MgYAu2Zn2 [P-3m1]
functional: r²SCAN
lattice parameter a: 4.462 Å
lattice parameter c: 6.577 Å
ρ_calc: 9.341 g cm⁻³
mean NN distance: 2.728 Å

Ca2Cu2PAs [P-6m2], [1-100] axis strained uniaxially by -1.6%
functional: r²SCAN
lattice parameter a: 4.041 Å
lattice parameter c: 7.957 Å
ρ_calc: 4.577 g cm⁻³
mean NN distance: 2.566 Å
minimum first-shell coordination distance d_min of P: 2.329 Å
first-shell P bond distance (max.): 2.352 Å

TiSe2 [P6_3mc]
functional: r²SCAN+rVV10
lattice parameter a: 3.539 Å
lattice parameter c: 12.41 Å
ρ_calc: 5.079 g cm⁻³
mean NN distance: 2.549 Å
observed: TiSe2 (hexagonal, P-3m1): density 5.26 g/cm³

GaAlB2N4 [Amm2], -1.5% (001) biaxial strain
functional: r²SCAN
lattice parameter a: 2.771 Å
unit cell dimension b: 5.536 Å
lattice parameter c: 8.427 Å
ρ_calc: 4.480 g cm⁻³
mean NN distance: 1.683 Å
minimum first-shell coordination distance d_min of Ga: 1.879 Å

TaNbWMo [I4/mmm]
functional: r²SCAN
lattice parameter a: 4.555 Å
lattice parameter c: 12.89 Å
ρ_calc: 13.75 g cm⁻³
mean NN distance: 2.785 Å
minimum first-shell coordination distance d_min of W: 2.789 Å
first-shell W bond distance (max.): 2.799 Å
observed: TaNbWMo (bcc, Im-3m): density 13.7 g/cm³

PbCd2SeTe2 [Cm], [010] axis strained uniaxially by -1.5%
functional: r²SCAN
lattice parameter a: 15.47 Å
unit cell dimension b: 4.471 Å
lattice parameter c: 6.700 Å
ρ_calc: 5.860 g cm⁻³
mean NN distance: 2.779 Å
minimum first-shell coordination distance d_min of Te: 2.834 Å

Mg2PtAg [P4/mmm]
functional: r²SCAN
lattice parameter a: 3.076 Å
lattice parameter c: 7.069 Å
ρ_calc: 8.729 g cm⁻³
mean NN distance: 2.760 Å

RuPtAgAl [F-43m]
functional: r²SCAN
lattice parameter a: 6.187 Å
ρ_calc: 12.09 g cm⁻³
mean NN distance: 2.679 Å

MgZn4SSe4 [R3m]
functional: r²SCAN
lattice parameter a: 4.000 Å
lattice parameter c: 49.23 Å
ρ_calc: 4.628 g cm⁻³
mean NN distance: 2.429 Å
minimum first-shell coordination distance d_min of Zn: 2.331 Å
first-shell Zn bond distance (max.): 2.460 Å

PtAu2 [C2/m], [100] axis strained uniaxially by +1.2%
functional: r²SCAN
lattice parameter a: 9.182 Å
unit cell dimension b: 3.997 Å
lattice parameter c: 5.794 Å
ρ_calc: 19.50 g cm⁻³
mean NN distance: 2.836 Å
minimum first-shell coordination distance d_min of Au: 2.842 Å

AgPbCl3 [Pm]
functional: r²SCAN
lattice parameter a: 5.645 Å
unit cell dimension b: 4.335 Å
lattice parameter c: 6.934 Å
ρ_calc: 4.300 g cm⁻³
mean NN distance: 2.662 Å
angle β between the conventional lattice vectors a and c: 106.4 °

TaNb3V4Al4 [Pmm2], +0.5% (001) biaxial strain
functional: r²SCAN
lattice parameter a: 4.958 Å
unit cell dimension b: 5.156 Å
lattice parameter c: 7.327 Å
ρ_calc: 6.838 g cm⁻³
mean NN distance: 2.657 Å
minimum first-shell coordination distance d_min of Al: 2.558 Å

RhCuTe4 [P2/m], -1.6% uniaxial strain along [100]
functional: r²SCAN
lattice parameter a: 5.325 Å
unit cell dimension b: 3.987 Å
lattice parameter c: 7.204 Å
ρ_calc: 7.349 g cm⁻³
mean NN distance: 2.624 Å
minimum first-shell coordination distance d_min of Cu: 2.586 Å

Ca2SSe [P4/mmm], -0.75% (001) biaxial strain
functional: r²SCAN
lattice parameter a: 4.090 Å
lattice parameter c: 5.843 Å
ρ_calc: 3.248 g cm⁻³
mean NN distance: 2.892 Å
minimum first-shell coordination distance d_min of Ca: 2.892 Å
first-shell Ca bond distance (max.): 2.921 Å

In2Te [R-3m], P = 8 GPa
functional: r²SCAN
lattice parameter a: 3.996 Å
lattice parameter c: 33.99 Å
ρ_calc: 7.572 g cm⁻³
mean NN distance: 2.970 Å
minimum first-shell coordination distance d_min of In: 2.956 Å
first-shell In bond distance (max.): 3.009 Å
observed: In2Te (phase not stated) at ambient pressure: density 6.47 g/cm³

MgGa2HfO6 [R3]
functional: r²SCAN
lattice parameter a: 5.135 Å
lattice parameter c: 13.78 Å
ρ_calc: 6.941 g cm⁻³
mean NN distance: 1.948 Å
minimum first-shell coordination distance d_min of Hf: 2.029 Å
first-shell Hf bond distance (max.): 2.155 Å

Mg2C3 [C2/m], +1.5% biaxial strain in the (100) plane
functional: HSE06
lattice parameter a: 4.720 Å
unit cell dimension b: 4.736 Å
lattice parameter c: 5.082 Å
ρ_calc: 2.560 g cm⁻³
mean NN distance: 1.686 Å
minimum first-shell coordination distance d_min of C: 1.320 Å
observed: Mg2C3 (C2/m): a = 4.831, b = 4.7 Å (synchrotron powder X-ray diffraction, on the paper's own axes); unstrained Mg2C3 (β, monoclinic, C2/m): density 2.58 g/cm³

NiO [R-3m], [11-20] axis strained uniaxially by -0.75%
functional: GGA-PBEsol
lattice parameter a: 2.922 Å
lattice parameter c: 7.113 Å
ρ_calc: 7.109 g cm⁻³
mean NN distance: 2.057 Å
minimum first-shell coordination distance d_min of Ni: 2.057 Å
first-shell Ni bond distance (max.): 2.062 Å
observed: unstrained NiO (NaCl type, rhombohedrally distorted, R-3m): a = 4.18 Å; unstrained NiO (trigonal, R-3m): density 6.79 g/cm³ (296 K, X-ray density)

L10 CoPt
functional: r²SCAN
lattice parameter a: 2.674 Å
lattice parameter c: 3.730 Å
ρ_calc: 15.81 g cm⁻³
mean NN distance: 2.656 Å
minimum first-shell coordination distance d_min of Co: 2.656 Å
first-shell Co bond distance (max.): 2.674 Å
observed: a = 2.691, c = 3.684 Å (diffraction); CoPt (phase not stated): density 15.7 g/cm³ (X-ray density)

BaHfV2O8 [P-3m1]
functional: HSE06
lattice parameter a: 5.606 Å
lattice parameter c: 7.303 Å
ρ_calc: 4.559 g cm⁻³
mean NN distance: 1.813 Å

CuAl2-type Ta2Ni [I4/mcm], -1.5% (001) biaxial strain
functional: r²SCAN
lattice parameter a: 6.096 Å
lattice parameter c: 4.892 Å
ρ_calc: 15.37 g cm⁻³
mean NN distance: 2.548 Å
minimum first-shell coordination distance d_min of Ni: 2.446 Å
first-shell Ni bond distance (max.): 2.599 Å
observed: unstrained Ta2Ni (I4/mcm): a = 6.197, c = 4.86 Å (diffraction)

Ir3In2Al [P4/mmm], +1.2% (001) biaxial strain
functional: r²SCAN
lattice parameter a: 3.054 Å
lattice parameter c: 10.17 Å
ρ_calc: 14.59 g cm⁻³
mean NN distance: 2.704 Å
minimum first-shell coordination distance d_min of Al: 2.611 Å
first-shell Al bond distance (max.): 2.611 Å

SrSi2 [P-3m1]
functional: r²SCAN
lattice parameter a: 3.974 Å
lattice parameter c: 5.152 Å
ρ_calc: 3.389 g cm⁻³
mean NN distance: 2.672 Å
average bond length from Sr to its 6 closest atoms: 3.168 Å
observed: SrSi2 (phase not stated): density 3.35 g/cm³ (cubic)

Zr3Ti3Te4 [Amm2], [100] axis strained uniaxially by +2%
functional: r²SCAN+D3(BJ)
lattice parameter a: 5.208 Å
unit cell dimension b: 5.090 Å
lattice parameter c: 18.07 Å
ρ_calc: 6.433 g cm⁻³
mean NN distance: 2.853 Å
minimum first-shell coordination distance d_min of Ti: 2.821 Å

GeSiS4 [I-4]
functional: r²SCAN
lattice parameter a: 5.621 Å
lattice parameter c: 8.842 Å
ρ_calc: 2.722 g cm⁻³
mean NN distance: 2.150 Å

β-PbO, -1% (100) biaxial strain
functional: r²SCAN+rVV10
lattice parameter a: 5.963 Å
unit cell dimension b: 5.454 Å
lattice parameter c: 4.659 Å
ρ_calc: 9.784 g cm⁻³
mean NN distance: 2.228 Å
minimum first-shell coordination distance d_min of O: 2.228 Å
observed: PbO (Pbcm): a = 5.891, b = 5.489, c = 4.775 Å (diffraction, on the paper's own axes); unstrained PbO (massicot, Pbcm): density 9.4 g/cm³ (powder, pigment)

Pb3O4 [Pbam], -0.75% (100) biaxial strain
functional: r²SCAN
lattice parameter a: 6.980 Å
unit cell dimension b: 9.873 Å
lattice parameter c: 3.423 Å
ρ_calc: 9.651 g cm⁻³
mean NN distance: 2.221 Å
minimum first-shell coordination distance d_min of O: 2.160 Å
observed: unstrained Pb3O4 (minium, P42/mbc): density 8.926 g/cm³ (X-ray density)

SnGeO4 [Cmmm]
functional: r²SCAN
lattice parameter a: 6.437 Å
unit cell dimension b: 6.551 Å
lattice parameter c: 3.050 Å
ρ_calc: 6.593 g cm⁻³
mean NN distance: 1.924 Å
minimum first-shell coordination distance d_min of Ge: 1.876 Å

Cd4Zn3S5Te2 [R3m], P = 1.5 GPa
functional: r²SCAN
lattice parameter a: 4.079 Å
lattice parameter c: 71.88 Å
ρ_calc: 5.105 g cm⁻³
mean NN distance: 2.464 Å
minimum first-shell coordination distance d_min of Zn: 2.317 Å
first-shell Zn bond distance (max.): 2.606 Å

LiVCoAl [F-43m]
functional: HSE06
lattice parameter a: 5.688 Å
ρ_calc: 5.189 g cm⁻³
mean NN distance: 2.463 Å
minimum first-shell coordination distance d_min of Co: 2.463 Å
first-shell Co bond distance (max.): 2.463 Å

Ga2Al3As5 [Cm], [100] axis strained uniaxially by -0.8%
functional: HSE06
lattice parameter a: 13.22 Å
unit cell dimension b: 4.023 Å
lattice parameter c: 9.836 Å
ρ_calc: 4.326 g cm⁻³
mean NN distance: 2.452 Å
minimum first-shell coordination distance d_min of Al: 2.449 Å

In3GaAlSb5 [R3m]
functional: r²SCAN
lattice parameter a: 4.522 Å
lattice parameter c: 55.48 Å
ρ_calc: 5.324 g cm⁻³
mean NN distance: 2.732 Å